Simulation summary

iridium dioxide (No. 136) was studied in HSE06, where its average DOS within approximately ±0.2 eV of the Fermi level equals 0.375 states/eV per atom.
ZnCuPtSr (No. 160) was studied in optB88-vdW, where its average DOS within approximately ±0.2 eV of the Fermi level equals 0.378 states/eV per atom and its avg. Fermi velocity vF equals 6.233 10⁵ m/s.
Within HSE06, Al2CuPt (No. 187) is found to have an average DOS within approximately ±0.2 eV of the Fermi level of 0.241 states/eV per atom, a modulus of rigidity (Hill average) of 51.27 GPa, a Young's modulus (Voigt–Reuss–Hill average) of 136.6 GPa, a single-crystal elastic constant C11 of 179.2 GPa, a single-crystal elastic constant C12 of 106.6 GPa and a single-crystal elastic constant C13 of 100.6 GPa.
Within rVV10, L12 Ni3Co (Pm-3m) is found to have an average DOS within approximately ±0.2 eV of the Fermi level of 1.602 states/eV per atom, an avg. Fermi velocity vF of 2.234 10⁵ m/s, a spin polarisation in the vicinity of the Fermi level of -80.26 % and a maximum atom-resolved spin moment of 1.733 μ_B. Measurements on Ni3Co (alloy, Fm-3m) find an ordered moment of 1.9 μB (for Co, neutron diffuse scattering).
Within HSE06, Al3NiPtRh (No. 156) (-3% (0001) biaxial strain) is found to have an average DOS within approximately ±0.2 eV of the Fermi level of 0.389 states/eV per atom.
Within PBEsol+SOC, MgPd3Au2 (P-3m1) is found to have an average DOS within approximately ±0.2 eV of the Fermi level of 0.243 states/eV per atom.
Within PBEsol, Hf2CrMn3 (R-3m) is found to have an average DOS within approximately ±0.2 eV of the Fermi level of 0.971 states/eV per atom, a spin polarisation in the vicinity of the Fermi level of 34.53 %, a modulus of rigidity (Hill average) of 67.41 GPa, a Young's modulus (Voigt–Reuss–Hill average) of 181.7 GPa, a single-crystal elastic constant C11 of 283.8 GPa and a single-crystal elastic constant C12 of 139.6 GPa.
TlNiCoMn (No. 216) was studied in HSE06, where its average DOS within approximately ±0.2 eV of the Fermi level equals 0.388 states/eV per atom, its spin polarisation in the vicinity of the Fermi level equals -30.16 %, its modulus of rigidity (Hill average) equals 45.82 GPa, its Young's modulus (Voigt–Reuss–Hill average) equals 118.4 GPa, its single-crystal elastic constant C11 equals 126.7 GPa and its single-crystal elastic constant C12 equals 78.53 GPa.
RuHfSc4 (No. 123) was studied in r2SCAN+rVV10, where its average DOS within approximately ±0.2 eV of the Fermi level equals 0.916 states/eV per atom.
Within MS2, Cu2AuZr (No. 25) is found to have an average DOS within approximately ±0.2 eV of the Fermi level of 0.518 states/eV per atom and an avg. Fermi velocity vF of 4.997 10⁵ m/s.
Within HSE06, WCu3 (P63/mmc) is found to have an average DOS within approximately ±0.2 eV of the Fermi level of 0.457 states/eV per atom.
Within r2SCAN+SOC, CoTi2 (No. 139) is found to have an average DOS within approximately ±0.2 eV of the Fermi level of 0.771 states/eV per atom, a maximum atom-resolved spin moment of 1.240 μ_B and a largest absolute orbital contribution to an atom's magnetic moment of 0.038 μ_B.
ZrMo2AlN4 (P3m1) (on the lattice of WMo2AlN4) was studied in HISS+SOC, where its average DOS within approximately ±0.2 eV of the Fermi level equals 0.324 states/eV per atom.
Within TM, Ir2RuNb (No. 123) is found to have an average DOS within approximately ±0.2 eV of the Fermi level of 0.655 states/eV per atom and an avg. Fermi velocity vF of 5.163 10⁵ m/s.
Within PBEsol, GaIn2N2As (No. 156) is found to have an average DOS within approximately ±0.2 eV of the Fermi level of 0.092 states/eV per atom, a modulus of rigidity (Hill average) of 38.70 GPa, a Young's modulus (Voigt–Reuss–Hill average) of 103.2 GPa, a single-crystal elastic constant C11 of 166.8 GPa, a single-crystal elastic constant C12 of 80.35 GPa and a single-crystal elastic constant C13 of 61.99 GPa.
PdAl2 (Fm-3m) was studied in PBEsol, where its average DOS within approximately ±0.2 eV of the Fermi level equals 0.387 states/eV per atom, its avg. Fermi velocity vF equals 10.51 10⁵ m/s, its modulus of rigidity (Hill average) equals 36.67 GPa, its Young's modulus (Voigt–Reuss–Hill average) equals 99.83 GPa, its single-crystal elastic constant C11 equals 162.1 GPa and its single-crystal elastic constant C12 equals 98.76 GPa.
Within HISS, Al2Rh3Ba (No. 191) (in the BaRh3Sn2 lattice) (remark: doubtful: differences from other cells or methods may come from unequal k-meshes, smearings or other settings) is found to have an average DOS within approximately ±0.2 eV of the Fermi level of 0.334 states/eV per atom.
Sn2ZrSc3 (No. 115) was studied in HSE06, where its average DOS within approximately ±0.2 eV of the Fermi level equals 0.662 states/eV per atom.
Al4AgMg (No. 12) (+1.6% (001) biaxial strain) was studied in mBEEF, where its average DOS within approximately ±0.2 eV of the Fermi level equals 0.343 states/eV per atom and its mean in-plane stress σ∥ (positive = tensile) equals 0.761 GPa.
Within HSE06, HgW8 (No. 139) (+2.4% uniaxial strain parallel to [001]) is found to have an average DOS within approximately ±0.2 eV of the Fermi level of 0.566 states/eV per atom, an elastic strain energy of 9.725 meV/atom and a stress along the uniaxial loading direction (positive for tension) of 8.021 GPa.
Within WC, BaScIn2 (P4/mmm) is found to have an average DOS within approximately ±0.2 eV of the Fermi level of 0.773 states/eV per atom and an avg. Fermi velocity vF of 3.806 10⁵ m/s.
Within WC, CuNiHf (No. 107) is found to have an average DOS within approximately ±0.2 eV of the Fermi level of 0.393 states/eV per atom and an avg. Fermi velocity vF of 4.835 10⁵ m/s.
Within r²SCAN, alpha-Sn (Fd-3m) (+1% biaxial strain in the (111) plane) is found to have an average DOS within approximately ±0.2 eV of the Fermi level of 0.039 states/eV per atom, an elastic strain energy of 2.009 meV/atom and a mean in-plane stress σ∥ (positive = tensile) of 0.882 GPa.
Within HSE06, PtIr2 (No. 139) is found to have an average DOS within approximately ±0.2 eV of the Fermi level of 0.880 states/eV per atom and an avg. Fermi velocity vF of 5.947 10⁵ m/s.